Simulation summary

Formula, Symmetry, Case, Functional, Result, measured
Al1 As3 Ga2, I-4m2, at a (001) biaxial strain of -1.2%, DFT-PBEsol, lattice constant a 3.963 Å; lattice constant c 17.29 Å, -
Cr1 Mo2 N4 W1, P3m1, "titanium substitutional on chromium (site 2 of 2), 25% Ti doping", DFT (r2SCAN), lattice constant a 2.821 Å; lattice constant c 22.40 Å; mean distance from the doped site to its 6 nearest neighbours 2.141 Å; change in volume per atom 0.942 %, -
La2 O12 W3, C2/c, -, DFT (r2SCAN), lattice constant a 7.924 Å; lattice constant b 11.84 Å; lattice constant c 11.72 Å; density 6.547 g/cm³; mean distance to the nearest neighbour 1.878 Å; β of the conventional cell 109.6 °, "a = 7.873, b = 11.841, c = 11.654 Å (on the paper's own axes), density = 6570 kg/m³"
BaAg4Zn4, I4/m, -, DFT (r2SCAN), lattice constant a 9.248 Å; lattice constant c 4.462 Å; density 7.226 g/cm³; mean distance to the nearest neighbour 2.684 Å; shortest distance between two atoms 2.563 Å, -